Simulation summary

PbMgSSe (P4/mmm) / GGA-PBEsol / volume per atom: 23.5 Å³ per atom
monoclinic Bi3P (#8) / AM05 (remark: doubtful) / density of electronic states g(E) within roughly 0.2 eV on either side of the Fermi level: 0.058 states/eV per atom
tetragonal PbSnS2 (#123), on the lattice of PbSnSe2 / PW91 / second-order elastic constant C44: 21.04 GPa / VRH Poisson's ratio: 0.204 / longitudinal sound speed in the polycrystalline material: 3.477 km/s / isotropic aggregate V_S: 2.119 km/s / θ_D^el: 227.2 K
cubic Ni3Ga (#221) / DFT-LDA (remark: without LO-TO splitting) / highest Γ-point phonon frequency: 296 cm-1
Cs3La3Si2I4 (Cc), -0.5% biaxial strain in the (001) plane / GGA-PBE / a: 10.20 Å / lattice parameter b: 14.45 Å / cell parameter along the c axis: 15.64 Å / calculated density: 4.162 g/cc / nearest-neighbor distance averaged over all atoms: 3.246 Å / minimum distance from I to its nearest neighbors: 3.265 Å
Ta2NbWCo12 (I4/mmm), -0.8% biaxial strain in the (001) plane / GGA-PBEsol / a: 7.113 Å / cell parameter along the c axis: 7.220 Å / calculated density: 12.24 g/cc / nearest-neighbor distance averaged over all atoms: 2.499 Å / minimum distance from Ta to its nearest neighbors: 2.515 Å / longest Ta–neighbour distance in the first coordination sphere: 2.554 Å
monoclinic NaFe3O2F6 (#14) / r²SCAN / calculated band gap on the k-point mesh, which may exceed the true gap (0 if below 0.1 eV): 1.66 eV
rhombohedral Sn2Si2CGe3 (#160), -3% biaxial strain in the (0001) plane / GGA-PBE / density of electronic states g(E) within roughly 0.2 eV on either side of the Fermi level: 0.145 states/eV per atom
orthorhombic TiNbAl6 (#65), -1.5% uniaxial strain along [100] / GGA-PBE / density of electronic states g(E) within roughly 0.2 eV on either side of the Fermi level: 0.310 states/eV per atom / ΔE vs. the undeformed cell: 3.220 meV per atom / uniaxial stress (+ tensile, − compressive): -4.488 GPa
wurtzite InSb / revPBE+D3(BJ) / bulk modulus K: 44 GPa [measured: InSb (zincblende, F-43m): bulk modulus 46.5 GPa (ultrasonic)]
tetragonal KLaHf2O6 (#123) / GGA-PBEsol / a: 4.064 Å / cell parameter along the c axis: 8.221 Å / calculated density: 7.717 g/cc / nearest-neighbor distance averaged over all atoms: 2.197 Å / minimum distance from Hf to its nearest neighbors: 2.036 Å / longest Hf–neighbour distance in the first coordination sphere: 2.074 Å
hexagonal Ca3ZnO4 (#187) / rigid-ion Morse (force field) (remark: without LO-TO splitting) / highest Γ-point phonon frequency: 678 cm-1
BaSrNb2O6 (P4/mmm), -2.25% biaxial strain in the (001) plane, other dimensions held / GGA-PBEsol / electronic DOS g(E_F): 0.249 states/eV per atom / average of the two in-plane principal stresses (tension taken as positive): -11.70 GPa
tetragonal MnCoNiAl (#99), +1.5% shear strain between [110] and [001] / GGA-PBEsol / magnetic moment per atom: 1.13 μB per atom [measured: unstrained MnCoNiAl (alloy, Pm-3m): saturation moment per atom 1.17 μB (0 K, VSM at 1.5 T)]
orthorhombic Ta2O5 (#65) / r²SCAN0 / calculated direct band gap: 5.217 eV [measured: Ta2O5 (Amm2): band gap 4.0 eV (powder, diffuse reflectance)]
cubic Ni4Mn3Al (#229) / optB88-vdW / volume per atom: 12.2 Å³ per atom
monoclinic NiSnNb2O8 (#12), +0.5% biaxial strain in the (001) plane / GGA-PBE / maximum site-projected spin moment: 1.578 μ_B / ΔE vs. the undeformed cell: 0.274 meV per atom / average of the two in-plane principal stresses (tension taken as positive): 0.891 GPa
hexagonal GeO2 (#180), at 6 GPa / DFT-LDA / volume per atom: 14.9 Å³ per atom [measured: GeO2 (P42/mnm) at ambient pressure: volume 9.23 Å³/atom (diffraction)]
B2 TiCu (Pm-3m), on the lattice of TiRu / GGA-PBE / density of electronic states g(E) within roughly 0.2 eV on either side of the Fermi level: 0.770 states/eV per atom / average electron speed at the Fermi level: 3.057 10⁵ m/s / spin polarisation in the vicinity of the Fermi level: -4.97 % / Voigt–Reuss–Hill shear modulus: 44.86 GPa / aggregate Young's modulus Y (VRH): 120.8 GPa / second-order elastic constant C11: 162.7 GPa [measured: unstrained TiCu (amorphous): Young's modulus 96.7 GPa (293 K)]
Al4Se3S (P3m1), -1.5% biaxial strain in the (0001) plane / HSE06@PBE / calculated energy band gap: 2.05 eV
HfCrCN (P3m1) / GGA-PBEsol / calculated energy band gap: 0.00 eV
WMoO6 (P4mm) / GGA-PBEsol / lowest ω_opt(Γ) (< 0 if imaginary): -267.4 cm-1
rhombohedral PbCdTe2 (#166), +2.4% uniaxial strain along [0001], other dimensions held / GGA-PBEsol / density of electronic states g(E) within roughly 0.2 eV on either side of the Fermi level: 0.111 states/eV per atom
rock-salt AgCl, +3% shear strain between [001] and [110] / GFN1-xTB (tight binding) / CBM effective mass: 0.74 mₑ [measured: unstrained AgCl (Fm-3m): electron mass 0.43 m_e (polaron mass, cyclotron resonance)]
orthorhombic ScTaPt2Ga2 (#26) / r²SCAN+rVV10 (remark: doubtful: it includes the strain energy of another functional's geometry) / ΔH_f: -0.81 eV per atom
cubic SrVO3, spins alternating (110) planes / GGA-PBE / calculated density: 5.371 g/cc / nearest-neighbor distance averaged over all atoms: 2.091 Å
hexagonal Al2SeS (#187) / r²SCAN+rVV10 / ΔH_f: -0.93 eV per atom
R8 Si (R-3) / GGA-PBEsol (remark: doubtful) / Voigt–Reuss–Hill shear modulus: 61.20 GPa / aggregate Young's modulus Y (VRH): 148.4 GPa / VRH Poisson's ratio: 0.213 / H_V (empirical estimate): 9.241 GPa / longitudinal sound speed in the polycrystalline material: 7.987 km/s / isotropic aggregate V_S: 4.825 km/s [measured: Si (Fd-3m): shear modulus 66.6 GPa (isotropic aggregate from single-crystal data), Young's modulus 165 GPa (single crystal, whisker), transverse speed of sound 5.34 km/s; Si (cubic, Fd-3m): Poisson's ratio 0.28, longitudinal speed of sound 9 km/s; Si (diamond, Fd-3m): Knoop hardness 1150 kgf/mm² (300 K)]
rhombohedral MgTi4O8 (#166) / GGA-PBEsol / ΔH_f: -2.99 eV per atom
trigonal In5GaP6 (#156), +0.75% uniaxial strain along [0001] / GFN1-xTB (tight binding) / volume per atom: 25.9 Å³ per atom
CuAu-ordered GaInSb2 (P-4m2) / r²SCAN0 / calculated direct band gap: 0.847 eV [measured: Ga0.5In0.5Sb (alloy, F-43m): band gap 0.34 eV]
tetragonal Ba2HfO4 (#139), -3% uniaxial strain along [001] / GGA-PBE / ΔE vs. the undeformed cell: 8.071 meV per atom / uniaxial stress (+ tensile, − compressive): -5.195 GPa